formula & space group & system & experiment & functional & remark & result \\
\hline
Ag2AuSn & P3m1 & +1% biaxial strain in the (0001) plane & - & PBEsol & - & strain along the (0001) plane normal -1.291 % \\
VZrS4 & P2/m, no. 10 & - & - & PBE+D3(BJ) & - & mean atomic volume 19 Å³/atom \\
Sb2Al3As5 & R3m, no. 160 & - & - & SevenNet-0 (machine-learned potential) & - & bulk elastic modulus 40 GPa \\
TiTaO4 & Cmmm, no. 65 & - & - & r2SCAN & - & net spin moment 0.1 μB per atom \\
Ba3MnGaO6 & R-3c, no. 167 & - & - & PBE+U & - & mean atomic volume 16 Å³/atom \\
Sc2CuO3S & P-6m2, no. 187 & - & - & PBEsol & - & a-axis lattice constant 3.286 angstrom; c-axis length 10.70 angstrom; mass density 3.878 g/cm3; average distance from each atom to its closest neighbor 2.064 angstrom \\
YScAlN3 & P3m1 & -2.4% uniaxial strain along [1-100] & - & LDA & - & mean atomic volume 11 Å³/atom \\
forsterite (Mg2SiO4) & - & pressure: 3 GPa & Mg2SiO4 (forsterite, Pnma) at ambient pressure: band gap = 8.8 eV (298 K, approximate value) & HSE06@PBE & - & calculated smallest direct gap 6.796 eV \\
Hf3VSi8 & C222, no. 21 & - & - & PET-OMat-S (machine-learned potential) & without LO-TO splitting & highest phonon wavenumber at q = 0 (without LO–TO splitting) 393 cm⁻¹ \\
NaSn3 & Pm-3m & - & - & MACE-MPA-0 (machine-learned potential) & - & mean atomic volume 27 Å³/atom \\
CsRbClI & P4mm, no. 99 & -3.6% (001) biaxial strain & - & PBEsol & - & strain along the (001) plane normal 4.626 % \\
ordered Mo0.5W0.5Se2 & P-3m1, no. 164 & -1.2% axial strain in the [11-20] direction & - & PBE+D3(BJ) & - & mean atomic volume 20 Å³/atom \\
scheelite ThGeO4 & - & -0.75% (001) biaxial strain & unstrained ThGeO4 (I41/amd): refractive index = 1.954 (at 589 nm, along c, polarizing microscope) & r2SCAN & - & softest optical mode frequency at q = 0 (negative if unstable) 111.1 cm⁻¹; mean clamped-ion dielectric constant 4.104; isotropically averaged refractive index n(λ → ∞) 2.026; optical birefringence (extraordinary minus ordinary) 0.006 \\
Al2O3 & R3m, no. 160 & - & Al2O3 (α (sapphire), R-3c): band gap = 8.8 eV & HSE06@PBE & - & calculated smallest direct gap 5.804 eV \\
NbW3S7Se & Pm, no. 6 & -1.5% axial strain in the [010] direction & - & GFN1-xTB (tight binding) & - & mean atomic volume 17 Å³/atom \\
YScSi2O7 & C2, no. 5 & -0.5% (001) biaxial strain & - & PET-OMAD-S (machine-learned potential) & - & mean atomic volume 12 Å³/atom \\
ordered Cd0.5Zn0.5Se & P3m1, no. 156 & with the lattice vectors of CdZnS2 & unstrained Cd0.5Zn0.5Se (alloy, F-43m): band gap = 2.1 eV (experimental value quoted from Adachi's 2009 compilation) & AM05 & - & calculated bandgap energy 1.0 eV \\
Pt4Se3S3Te2 & - & 2D slab & - & PBE+D3(BJ) & doubtful & E_vac − E_VBM 4.8 eV \\
Zn5S3SeTe & Imm2 & -1.5% biaxial strain in the (001) plane, other dimensions held & - & LAK & doubtful & reciprocal of the direction-averaged inverse hole effective mass 0.489 m_e \\
ordered Si0.5Ge0.5 & Pmm2, no. 25 & - & Si0.5Ge0.5 (alloy, amorphous): optical gap = 1.43 eV (film, hydrogenated a-Si,Ge:H, about 50 at.% Ge, magnetron sputtered, Tauc plot) & HSE06 & - & calculated bandgap energy 1.2 eV \\
α-Ti & - & +1.8% [0001]/[1-100] shear strain & - & PBEsol & - & average distance from each atom to its closest neighbor 2.817 angstrom; shortest Ti nearest-neighbour distance 2.817 angstrom; maximum distance from Ti to its first-shell neighbors 2.901 angstrom \\
HgCl & I4/mmm & +1% biaxial strain in the (100) plane & - & r²SCAN+D3(BJ) & - & CBM effective mass 0.66 m_e \\
rhombohedral LaAlO3 & R-3c, no. 167 & - & - & PBEsol & without LO-TO splitting & highest phonon wavenumber at q = 0 (without LO–TO splitting) 752 cm⁻¹ \\
ordered GaTe0.5Se0.5 & R3m, no. 160 & -2.4% (0001) biaxial strain & - & PET-OMAD-S+D3(BJ) (machine-learned potential) & - & strain energy 9.282 meV atom⁻¹; mean in-plane stress σ∥ (positive = tensile) -2.565 GPa \\
Sm3Ru4Fe4B6 & Fmmm, no. 69 & - & - & PBE & - & formation enthalpy -0.4 eV/atom \\
Lu3InGaN5 & R3m & on the lattice of Sc3InGaN5 & - & HSE03 & - & calculated bandgap energy 1.8 eV \\
InAl5Sb6 & P3m1 & - & - & PBEsol & - & mass density 4.499 g/cm3; average distance from each atom to its closest neighbor 2.685 angstrom; a-axis lattice constant 4.388 angstrom; c-axis length 21.70 angstrom; mean radius of the first coordination shell around the antimony site 2.691 angstrom \\
L12 Pd3Pt & - & - & - & PBE & - & mass density 13.94 g/cm3; average distance from each atom to its closest neighbor 2.788 angstrom; a-axis lattice constant 3.942 angstrom; average Pt-site bond length (12 nearest neighbors) 2.788 angstrom \\
CuBr & I41/amd, no. 141 & - & CuBr (F-43m): highest zone-centre phonon = 138 cm⁻¹ (single crystal, 80 K, Raman) & PBE+D3(BJ) & without LO-TO splitting & highest phonon wavenumber at q = 0 (without LO–TO splitting) 316 cm⁻¹ \\
ordered CdSe0.5Te0.5 & P4/mmm, no. 123 & - & - & PBEsol & - & mean density of states in a window of roughly ±0.2 eV centred on EF 0.370 states/eV per atom; average vF 4.848 10⁵ m/s \\
2H-GaSb & - & +2.4% (0001) biaxial strain & - & PET-MAD-S 1.6+D3(BJ) (machine-learned potential) & - & mean atomic volume 30 Å³/atom \\
MgO & P42/mnm, no. 136 & +2% uniaxial deformation along [001], cell otherwise fixed & - & PBEsol & - & reciprocal of the direction-averaged inverse hole effective mass 1.964 m_e; strain energy 2.956 meV atom⁻¹; uniaxial stress (tension positive) 4.023 GPa \\